First-principles data

crystal & space group & measured & theory & result \\
\hline
monoclinic Co2IrP3I5F9 & C2 & - & r2SCAN meta-GGA & magnetic moment 0.00 μB/atom \\
CsCl-type HfCo & - & formation enthalpy -95 kJ/mol, or -0.4923 eV/atom (experimental value quoted from Guo and Kleppa) & r2SCAN meta-GGA & formation energy -0.41 eV/atom \\
Ga3BO6 & Pnma & - & r2SCAN+rVV10 & calculated band gap 3.73 eV \\
orthorhombic Ti5B6 & Cmmm & - & r2SCAN meta-GGA & volume 10.0 Å³/atom \\